Simulation summary

According to DFT (PBEsol), NiPd<sub>2</sub>ZrSi<sub>4</sub> in Pm (+1.5% (100) biaxial strain) has an average volume per atom of 15 A^3/atom.

At the GFN1-xTB (tight binding) level, Pb<sub>7</sub>SSe<sub>4</sub>Te<sub>2</sub> in R-3m ([11-20] axis strained uniaxially by +1.6%) shows an average volume per atom of 27 A^3/atom.

According to CHGNet 0.3.0 (machine-learned potential), BeP<sub>2</sub> in P2<sub>1</sub>/c (+0.5% (010) biaxial strain) has an average volume per atom of 16 A^3/atom.

According to DFT (PBEsol), Ba2RuMgN in P4/mmm has an average volume per atom of 25 A^3/atom.

At the DFT (PBEsol) level, VYS<sub>4</sub> in I4<sub>1</sub>/a shows an average volume per atom of 21 A^3/atom.

At the SG4 level, Pt<sub>5</sub>Pd in C2/m shows an average volume per atom of 15 A^3/atom.

According to MACE-MPA-0 (machine-learned potential), cubic TiBaO<sub>3</sub> has an average volume per atom of 13 A^3/atom. In experiments on it, the volume is 13.61 Å³/atom (diffraction).

According to DFT (PBEsol), Al<sub>3</sub>Ru<sub>2</sub>Mn in P4/mmm has an average volume per atom of 13 A^3/atom.

According to DFT (PBEsol), AsTaO<sub>4</sub> in P-4m2 has an average volume per atom of 11 A^3/atom.

At the DFT (PBEsol) level, TiV3In2Ge2 in P3m1 shows an average volume per atom of 17 A^3/atom.

According to r2SCAN meta-GGA, Ba<sub>3</sub>Ge<sub>2</sub>Si<sub>2</sub> in Immm has an average volume per atom of 29 A^3/atom.

According to DFT (PBEsol), Bi<sub>3</sub>CoMn in Cmmm has an average volume per atom of 23 A^3/atom.

At the SCAN+rVV10 level, O3PbPt in Cmcm, #63 shows an average volume per atom of 13 A^3/atom.

At the DFT (PBEsol) level, Pd<sub>3</sub>AuY<sub>2</sub> in P4mm ([100] axis strained uniaxially by +0.5%) shows an average volume per atom of 19 A^3/atom.

At the DFT (PBEsol) level, ordered NaMg<sub>0.5</sub>Hg<sub>0.5</sub>F<sub>3</sub> in R3 (R3 site ordering, fraction of unlike pairs = 50%) shows an average volume per atom of 13 A^3/atom.

At the MACE-MPA-0 (machine-learned potential) level, Fe5Cu2Ni in R-3m shows an average volume per atom of 12 A^3/atom.

At the SevenNet-l3i5+D3(BJ) (machine-learned potential) level, C<sub>4</sub>H<sub>4</sub>As<sub>8</sub> in P2<sub>1</sub>/c (remark: doubtful: it relaxed to a cell whose proportions differ from the given one's by over 8%) shows an average volume per atom of 16 A^3/atom.

According to HSE06 hybrid DFT, Na2InBS4 in I-4 has an average volume per atom of 22 A^3/atom.

According to r2SCAN-L, GaYN<sub>2</sub> in R-3m has an average volume per atom of 12 A^3/atom.

According to PET-OMAD-S+D3(BJ) (machine-learned potential), C<sub>5</sub>H<sub>6</sub>N<sub>2</sub>O<sub>5</sub> in P-1 (under 2 GPa pressure) has an average volume per atom of 8 A^3/atom. In experiments on C5H6N2O5 (P-1) at ambient pressure, the volume is 9.51 Å³/atom (298 K, diffraction).

At the MACE-MPA-0+D3(BJ) (machine-learned potential) level, ordered In<sub>0.75</sub>Al<sub>0.25</sub>As<sub>0.5</sub>Sb<sub>0.5</sub> in P-4m2 ([100] axis strained uniaxially by +1.2%) shows an average volume per atom of 30 A^3/atom.

According to CHGNet 0.3.0 (machine-learned potential), TiVN2 in C2/m (-0.75% uniaxial strain along [001]) has an average volume per atom of 9 A^3/atom.

At the r2SCAN+rVV10 level, InAgAuCo in I-4m2 (under 3 GPa pressure) (remark: doubtful) shows an average volume per atom of 16 A^3/atom.

At the rev-vdW-DF2 level, ordered Sn<sub>0.5</sub>Ge<sub>0.5</sub>S<sub>0.5</sub>Se<sub>1.5</sub> in P3m1 shows an average volume per atom of 24 A^3/atom.

At the rev-vdW-DF2 level, ordered Ge<sub>0.5</sub>Sn<sub>0.5</sub>OCl in P4mm shows an average volume per atom of 17 A^3/atom.

At the rVV10 level, CO<sub>2</sub> in Pbcn shows an average volume per atom of 14 A^3/atom. Experiment gives CO2 (Pa-3) a volume of 14.82 Å³/atom (150 K, diffraction).

According to r2SCAN+SOC, SnIrZr in P-62m has an average volume per atom of 19 A^3/atom. When SnIrZr (P-62m) is measured, the volume is 18.88 Å³/atom (diffraction).

According to PET-MAD-S 1.6 (machine-learned potential), In5GaP3Sb3 in P3m1 (+2.4% uniaxial strain along [0001]) has an average volume per atom of 29 A^3/atom.

At the SG4 level, ZnHgCd<sub>4</sub>Te<sub>6</sub> in P3m1 shows an average volume per atom of 33 A^3/atom.

At the r2SCAN meta-GGA level, CrN in I4/mmm (-2% biaxial strain in the (110) plane) shows an average volume per atom of 9 A^3/atom. Experimentally, unstrained CrN (Fm-3m) has a volume of 8.92 Å³/atom (diffraction).

According to HSE06 hybrid DFT, Mn2SiGe in P21 (remark: doubtful) has an average volume per atom of 15 A^3/atom.

At the MACE-MPA-0 (machine-learned potential) level, NbFeLaBaO<sub>6</sub> in I-4 shows an average volume per atom of 14 A^3/atom.